Calculations on a freestanding sheet of GeSe2Sn [Pmc21] (1L) with rSCAN (remark: doubtful) yield an ionization potential (IP) of 5.1 eV.
Calculations on a neutral sulfur antisite on the gallium site in a sheet of GaS (supercell of 36 atoms) with GGA-PBE (remark: doubtful) yield an ionization potential (IP) of 6.1 eV.
Calculations on the chalcopyrite CuInSe2(110) surface (8.3 Å thick) with HSE06+D3(BJ) (remark: doubtful: differences from other cells or methods may come from unequal k-meshes, smearings or other settings) yield an ionization potential (IP) of 5.7 eV. In the lab, CuInSe2 (I-42d) shows an ionisation energy of 5.65 eV (single crystal, (011) face, photoelectron spectroscopy).
With PBE+D3(BJ), we obtain for a freestanding sheet of S3SeSn2 [Pmc21] (layer count 2) (remark: doubtful) an ionization potential (IP) of 6.4 eV.
Calculations on a freestanding sheet of SSeW [C2/m] (1L) with optB86b-vdW yield an ionization potential (IP) of 5.5 eV.
With HSE06@PBE, we obtain for a freestanding sheet of MoSSe [Cm] (layer count 4) (remark: doubtful) an ionization potential (IP) of 5.3 eV.
With PBE+D3, we obtain for a freestanding sheet of Sb2SeTe2 [R3m] (1L) (remark: doubtful) an ionization potential (IP) of 4.9 eV.
Calculations on the GeN4Si2(010) surface [P21/m] (7.4 Å thick) with HSE06@PBE yield an ionization potential (IP) of 6.7 eV.
With revTPSS, we obtain for the S2Sn(001) surface [Fd-3m] (7.8 Å thick) an ionization potential (IP) of 6.0 eV. As measured, S2Sn (2H polytype, hexagonal layered, P-3m1) has an ionisation energy of 6.44 eV (single crystal, (001) face, 300 K, XPS valence band and secondary electron cut-off).
With HSE06@PBE, we obtain for a freestanding sheet of In4S2SeTe [Cm] (layer count 2) (remark: doubtful) an ionization potential (IP) of 5.8 eV.
Calculations on the BiO4Ta(110) surface [I41/amd] (10.5 Å thick) with GGA-PBE yield an ionization potential (IP) of 7.3 eV.
Calculations on the (010) surface of Sb4SeTe5 [Cm] (8.5 Å film) with GGA-PBEsol yield an ionization potential (IP) of 4.9 eV.
Calculations on the MgO2Zn(11-20) surface [P3m1] (8.2 Å thick) with HSE06@PBE yield an ionization potential (IP) of 7.2 eV.
Calculations on the (11-20) surface of Ga2AlPAs2 [P3m1] (4.0 Å film) with r²SCAN yield an ionization potential (IP) of 5.8 eV.
With GGA-PBEsol, we obtain for the Au2Na2SeTe(010) surface [Amm2] (9.3 Å thick) an ionization potential (IP) of 5.2 eV.
Calculations on a sheet of In4Se3S [C2/m] (2 layers) with PBE+D3(BJ) yield an ionization potential (IP) of 5.7 eV.